Within r2SCAN+U, La4NiCo3O12 (P-1) is found to have a high-frequency edge of the phonon DOS of 658 cm^-1, a frequency of the highest longitudinal optical (LO) mode at the Γ point of 647 cm^-1, a DOS-weighted average phonon frequency ω_av of 317 cm^-1, a Debye characteristic temperature from the first moment of the phonon spectrum of 608 K, a maximum phonon gap of 0 cm^-1 and a ZPE of 58.9 meV per atom.
Na3Y(CO3)3 (Ama2) was studied in DFT-r2SCAN, where its high-frequency edge of the phonon DOS equals 1614 cm^-1, its frequency of the highest longitudinal optical (LO) mode at the Γ point equals 1614 cm^-1, its DOS-weighted average phonon frequency ω_av equals 520 cm^-1, its Debye characteristic temperature from the first moment of the phonon spectrum equals 998 K, its maximum phonon gap equals 311 cm^-1 and its ZPE equals 96.8 meV per atom.
ordered Rb1.5K0.5S (P-4m2) was studied in r2SCAN+rVV10, where its high-frequency edge of the phonon DOS equals 220 cm^-1, its frequency of the highest longitudinal optical (LO) mode at the Γ point equals 220 cm^-1, its DOS-weighted average phonon frequency ω_av equals 106 cm^-1, its Debye characteristic temperature from the first moment of the phonon spectrum equals 204 K, its maximum phonon gap equals 22 cm^-1 and its ZPE equals 19.8 meV per atom.
Ag2BeSnSe4 (I-4) was studied in r2SCAN+rVV10, where its high-frequency edge of the phonon DOS equals 488 cm^-1, its frequency of the highest longitudinal optical (LO) mode at the Γ point equals 484 cm^-1, its DOS-weighted average phonon frequency ω_av equals 167 cm^-1, its Debye characteristic temperature from the first moment of the phonon spectrum equals 320 K, its maximum phonon gap equals 184 cm^-1 and its ZPE equals 31.0 meV per atom.
Within DFT-r2SCAN, Heusler Ni2VAl is found to have a high-frequency edge of the phonon DOS of 358 cm^-1, a DOS-weighted average phonon frequency ω_av of 197 cm^-1, a Debye characteristic temperature from the first moment of the phonon spectrum of 378 K, a maximum phonon gap of 74 cm^-1, a ZPE of 36.6 meV per atom and a c_v at 298 K of 0.467 J g⁻¹ K⁻¹. As measured, it has a Debye temperature of 358 K (Heusler).
LiAg3Ir2O6 (C2/m) was studied in DFT-r2SCAN (remark: may be too low, without LO-TO splitting), where its high-frequency edge of the phonon DOS equals 618 cm^-1.
K3SbO3 (P213) was studied in DFT-r2SCAN, where its high-frequency edge of the phonon DOS equals 683 cm^-1, its frequency of the highest longitudinal optical (LO) mode at the Γ point equals 683 cm^-1, its DOS-weighted average phonon frequency ω_av equals 225 cm^-1, its Debye characteristic temperature from the first moment of the phonon spectrum equals 431 K, its maximum phonon gap equals 255 cm^-1 and its ZPE equals 41.8 meV per atom.
K2MnF5·H2O (P21/m) was studied in r2SCAN+U, where its high-frequency edge of the phonon DOS equals 3619 cm^-1, its frequency of the highest longitudinal optical (LO) mode at the Γ point equals 3619 cm^-1, its DOS-weighted average phonon frequency ω_av equals 513 cm^-1, its Debye characteristic temperature from the first moment of the phonon spectrum equals 983 K, its maximum phonon gap equals 1874 cm^-1 and its ZPE equals 95.3 meV per atom.
Within r2SCAN+rVV10, Ag2HgGeTe4 (I-4) (remark: may be too low, without LO-TO splitting) is found to have a high-frequency edge of the phonon DOS of 221 cm^-1.
Within DFT-r2SCAN, CaCu6O8 (Fm-3m) (remark: may be too low, without LO-TO splitting) is found to have a high-frequency edge of the phonon DOS of 578 cm^-1.
Within DFT-r2SCAN, cubic BaF2 is found to have a high-frequency edge of the phonon DOS of 341 cm^-1, a frequency of the highest longitudinal optical (LO) mode at the Γ point of 341 cm^-1, a DOS-weighted average phonon frequency ω_av of 181 cm^-1, a Debye characteristic temperature from the first moment of the phonon spectrum of 347 K, a maximum phonon gap of 41 cm^-1 and a ZPE of 33.7 meV per atom. In the lab, it shows a zone-centre LO phonon of 338 cm⁻¹ and a Debye temperature of 282 K (cubic).
Within DFT-r2SCAN, RbGdO2 (R-3m) is found to have a high-frequency edge of the phonon DOS of 495 cm^-1, a frequency of the highest longitudinal optical (LO) mode at the Γ point of 473 cm^-1, a DOS-weighted average phonon frequency ω_av of 225 cm^-1, a Debye characteristic temperature from the first moment of the phonon spectrum of 432 K, a maximum phonon gap of 19 cm^-1 and a ZPE of 41.9 meV per atom.
Within DFT-r2SCAN, Gd2Zr2O7 (C2/m) is found to have a high-frequency edge of the phonon DOS of 881 cm^-1, a frequency of the highest longitudinal optical (LO) mode at the Γ point of 881 cm^-1, a DOS-weighted average phonon frequency ω_av of 322 cm^-1, a Debye characteristic temperature from the first moment of the phonon spectrum of 618 K, a maximum phonon gap of 65 cm^-1 and a ZPE of 60.0 meV per atom. Experimentally, Gd2Zr2O7 (Fd-3m) has a Debye temperature of 513 K.
Within r2SCAN+rVV10, Sb4As2Se3 (C2/m) (remark: has imaginary modes; may be too low, without LO-TO splitting) is found to have a high-frequency edge of the phonon DOS of 213 cm^-1.
Within r2SCAN+rVV10, RbGaS2 (C2/c) is found to have a high-frequency edge of the phonon DOS of 398 cm^-1, a frequency of the highest longitudinal optical (LO) mode at the Γ point of 398 cm^-1, a DOS-weighted average phonon frequency ω_av of 185 cm^-1, a Debye characteristic temperature from the first moment of the phonon spectrum of 354 K, a maximum phonon gap of 80 cm^-1 and a ZPE of 34.3 meV per atom.
CuGaCl4 (P-42c) was studied in DFT-r2SCAN, where its high-frequency edge of the phonon DOS equals 384 cm^-1, its DOS-weighted average phonon frequency ω_av equals 168 cm^-1, its Debye characteristic temperature from the first moment of the phonon spectrum equals 322 K, its maximum phonon gap equals 97 cm^-1, its ZPE equals 31.2 meV per atom and its c_v at 298 K equals 0.505 J g⁻¹ K⁻¹.